DFT results

orthorhombic BaFe2Se3 (Pnma, #62) was studied in optB88-vdW, where its volume equals 24 Å³/atom. In experiments on it, the volume is 25.21 Å³/atom (300 K, diffraction).
HfNiSn half-Heusler was studied in OFR2, where its volume equals 18 Å³/atom. Measurements on it find a volume of 18.76 Å³/atom (diffraction).
Within r2SCANh, tetragonal Na3MoO4Cl (P4/nmm, #129) is found to have a volume of 16 Å³/atom. When it is measured, the volume is 16.66 Å³/atom (296 K, diffraction).
Within HSE06, B2 GdRh is found to have a volume of 21 Å³/atom. Experimentally, GdRh (Pm-3m) has a volume of 20.27 Å³/atom (diffraction).
orthorhombic Ag2VI3O11 (Pbca, #61) was studied in RPBE (remark: it relaxed far from the starting structure), where its volume equals 22 Å³/atom.
triclinic BaPd(IO3)4 (P1, #1) was studied in PBE, where its volume equals 18 Å³/atom. When it is measured, the volume is 16.60 Å³/atom (293 K, diffraction).
orthorhombic CsPbI2Br (Pnma, #62) was studied in r2SCAN+rVV10, where its volume equals 44 Å³/atom. As measured, CsPbI2Br (P21/m) has a volume of 48.16 Å³/atom (295 K, diffraction).
B2 PdAl (Pm-3m) was studied in MS2, where its volume equals 14 Å³/atom.
hexagonal TaB2 was studied in RPBE, where its volume equals 9 Å³/atom. In the lab, it shows a volume of 8.93 Å³/atom (diffraction).
tetragonal UAs2 (P4/nmm, #129) was studied in BLYP, where its volume equals 23 Å³/atom. In experiments on it, the volume is 21.15 Å³/atom (diffraction).
orthorhombic Cu2CdSiS4 (Pmn21, #31) was studied in r2SCAN+D3, where its volume equals 19 Å³/atom. Experimentally, Cu2CdSiS4 (Pmn21) has a volume of 19.24 Å³/atom (diffraction).
Within revPBE+D3, cubic Hf3N4 is found to have a volume of 11 Å³/atom. Experimentally, it has a volume of 10.75 Å³/atom (diffraction).
Cr2(SO4)3 (R-3) was studied in PBE, where its volume equals 13 Å³/atom. Measurements on Cr2(SO4)3 (R-3) find a volume of 12.30 Å³/atom (diffraction).
Within HSE06, filled skutterudite PrFe4P12 is found to have a volume of 14 Å³/atom. In experiments on PrFe4P12 (Im-3), the volume is 14.03 Å³/atom (diffraction).
Within vdW-DF2, Fe3P (I-4) is found to have a volume of 12 Å³/atom.
YbIn3 (Pm-3m) was studied in AM05, where its volume equals 24 Å³/atom. When YbIn3 (Pm-3m) is measured, the volume is 24.60 Å³/atom (diffraction).
Within optB88-vdW, CaTaO2N (Pmc21) is found to have a volume of 12 Å³/atom.
Within revPBE, β-LiAl (Fd-3m, #227) is found to have a volume of 16 Å³/atom.
Within B3LYP, AlB2-type MgB2 (P6/mmm) is found to have a volume of 10 Å³/atom. When it is measured, the volume is 9.68 Å³/atom (diffraction).
Within r2SCANh, monoclinic PbCu2O2 (C2/c, #15) is found to have a volume of 15 Å³/atom. Experimentally, it has a volume of 15.08 Å³/atom (diffraction).
monoclinic AuTeI (P21/c, #14) was studied in LAK, where its volume equals 37 Å³/atom. When it is measured, the volume is 32.36 Å³/atom (diffraction).
Within r2SCAN, monoclinic V6O13 (C2/m, #12) is found to have a volume of 11 Å³/atom. Experimentally, it has a volume of 11.49 Å³/atom (diffraction).
C54 TiSi2 (Fddd, #70) was studied in revPBE, where its volume equals 14 Å³/atom. In experiments on it, the volume is 14.14 Å³/atom (diffraction).
monoclinic Na2B8O13 (P21/c, #14) was studied in PBE, where its volume equals 11 Å³/atom. Experimentally, Na2B8O13 (P21/c) has a volume of 10.47 Å³/atom (diffraction).
monoclinic Rb2CO3 (P21/c, #14) was studied in HSE06, where its volume equals 19 Å³/atom. Experiment gives it a volume of 17.98 Å³/atom (diffraction).
Within HSE06, tetragonal CuN3 (I41/a, #88) is found to have a volume of 18 Å³/atom.
rhombohedral SbI3 (R-3, #148) was studied in BEEF-vdW, where its volume equals 49 Å³/atom. Experiment gives it a volume of 42.20 Å³/atom (diffraction).
Within BEEF-vdW, monoclinic CuCd(SeO3)2 (P21/c, #14) is found to have a volume of 16 Å³/atom. Experimentally, it has a volume of 14.13 Å³/atom (293 K, diffraction).
tetragonal Ca12Al14O33 (I-4, #82) was studied in r2SCAN+D3, where its volume equals 14 Å³/atom.
Within BLYP, orthorhombic Na2Ga2GeS6 (Fdd2, #43) is found to have a volume of 26 Å³/atom. In the lab, it shows a volume of 23.31 Å³/atom (293 K, diffraction).
Within PBEsol, MgCu2 (Fd-3m) is found to have a volume of 14 Å³/atom. In the lab, it shows a volume of 14.42 Å³/atom (diffraction).
monoclinic NaAsS2 (P21/c, #14) was studied in r2SCAN+rVV10, where its volume equals 23 Å³/atom. In experiments on it, the volume is 23.00 Å³/atom (diffraction).